Calculated properties

At the r2SCAN level, KAgMg2F6 in P4/mmm shows a calculated density of 4.19 g cm⁻³, an energy relative to the most stable decomposition products of 9 meV/atom and a cohesive energy of 4.41 eV atom⁻¹.
At the r2SCAN level, ScHf₃N₄ in No. 221 shows a γ (most stable face and termination) of 1.65 J/m² and a work function Φ for the most stable facet and termination of 1.89 eV.
According to an estimate of Ce³⁺'s light (r2SCAN+U ΔSCF and a learned potential's force constants, scaled to measurement), Ba₃Sc₄O₉ in No. 166 has a predicted energy of the 5d–4f luminescence of Ce³⁺ of 2.34 eV.
According to r2SCAN, the (001) surface of Ba4Zn in I4/mmm (remark: on the first side of (001), next to Ba) has an adsorption energy ΔE_ads of H₂ dissociated into neighboring fragments, calculated with r2SCAN of -1.56 eV and a r²SCAN transition state energy for dissociative chemisorption of H₂ of -0.01 eV.
At the r2SCAN, against HSE06's band edges level, Si on P's site in wurtzite InP in P63mc shows an acceptor transition level relative to the valence band maximum of 0.14 eV and a depth of the defect's deepest level from the nearer band edge of 0.14 eV.
According to r2SCAN, the (100) face of crednerite (CuMnO₂) has an ionization potential (IP) of 5.08 eV.
At the r2SCAN level, La₇InNb₂₄O₇₂ in No. 1 shows a calculated density of 5.12 g cm⁻³, an energy relative to the most stable decomposition products of 36 meV/atom and a cohesive energy of 6.79 eV atom⁻¹.
According to r2SCAN, Zr₂Nb₂Rh in No. 139 has an elastic shear modulus of 48 GPa and an elastic modulus (E) of 131 GPa.
According to r2SCAN, CoB in No. 62 has a calculated density of 7.67 g cm⁻³, an energy relative to the most stable decomposition products of -128 meV/atom, a cohesive energy of 5.75 eV atom⁻¹ and an electronic density of states at the Fermi level N(EF) of 0.11 per eV per atom. When it is measured, the density is 7.25 g/cm³ (291 K).
According to PBEsol, Mo3Se4 in R-3 has a formation energy of -0.55 eV atom⁻¹.
At the r2SCAN level, a dilute Cu solute in Ta5W4 in I4/mmm shows a solution energy of Cu of 0.98 eV, a ΔH_sol(Cu) at saturation of 0.98 eV, a Cu impurity relaxation volume Ω_rel of -2.5 Å^3 and a change in heat of solution ΔH_sol on going from the elemental reference to saturation of 0.00 eV.
At the r2SCAN+rVV10 level, Ba₂HfO₄ in No. 55 shows a calculated density of 7.38 g cm⁻³, an energy relative to the most stable decomposition products of 145 meV/atom and a cohesive energy of 6.56 eV atom⁻¹.
At the r2SCAN level, ZrTa3C in Pnma shows a surface energy of the most stable facet and termination in the C-rich limit of 2.09 J/m² and an electron work function for the energetically most favorable surface orientation and termination in the carbon-rich limit of 4.01 eV.
According to r2SCAN+rVV10, a BaAu₃In₃(121) slab in No. 59 has a work function Φ of 3.72 eV.
According to r2SCAN+rVV10, the (11-20) surface of SrAlSnH in P3m1 has a surface formation energy of 0.95 J/m².
According to r2SCAN, a MgPd₂Au(331) slab in No. 225 (remark: perhaps lowered by a distortion) has a surface formation energy of 1.33 J/m².
At the HSE06 level, CaSbF5 in Cc shows a calculated Eg^dir of 6.06 eV.
According to r2SCAN, La2BiTe in I41/amd has a bulk modulus B0 of 54 GPa.
According to r2SCAN, L12 FePd₃ has a calculated density of 10.83 g cm⁻³, an energy relative to the most stable decomposition products of 2 meV/atom, a cohesive energy of 4.40 eV atom⁻¹ and an electronic density of states at the Fermi level N(EF) of 0.46 per eV per atom.
According to r2SCAN+rVV10, Ag₃CdSbSi₂Se₅ in No. 1 (non-spin-polarized) has a formation energy of -0.25 eV atom⁻¹.
At the PBEsol-1/2 level, LiGe₂N₃ in No. 36 shows an electronic gap at the PBEsol-1/2 level of 4.35 eV. In the lab, LiGe2N3 (Cmc21) shows a band gap of 4.16 eV.
According to HSE06, as a correction to r2SCAN, an InAlN₂(100) slab in No. 33 has a HSE06 electron affinity of 3.44 eV and a HSE06 ionization potential of the most stable surface of 6.25 eV.
At the r2SCAN level, Cu₂CdSiS₄ in No. 121 shows a net magnetic moment μ of 0.00 μB/atom.
According to r2SCAN, spinel Sn₃N₄ in No. 227 has an elastic shear modulus of 107 GPa and an elastic modulus (E) of 270 GPa. When it is measured, the shear modulus is 64 GPa (γ, spinel, nanoindentation).
At the PBEsol level, C40 TiSi2 in P6222 shows a net magnetic moment μ of 0.00 μB/atom.
At the r2SCAN+rVV10 level, Sc2SeS2 in Immm shows a bulk modulus B0 of 62 GPa.
According to r2SCAN+rVV10, FeB-type HfB in No. 62 has an elastic shear modulus of 178 GPa and an elastic modulus (E) of 415 GPa.
At the HSE06 level, SrLa₉Sn₂O₁₈ in No. 147 shows a calculated electronic band gap of 3.32 eV.
At the r2SCAN level, the (10-11) surface of Nb2W3Mo4 in P-3m1 shows a surface formation energy of 3.33 J/m².
At the HSE06 level, BiIn₁₂Sb₃O₂₈ in No. 12 shows a net magnetic moment μ of 0.00 μB/atom.
According to r2SCAN, MnNi₃Ge₂ in No. 11 has an elastic shear modulus of 38 GPa and an elastic modulus (E) of 104 GPa.
According to HSE06, Be15Ge16BiP32 in P-4 has a formation energy of -0.27 eV atom⁻¹.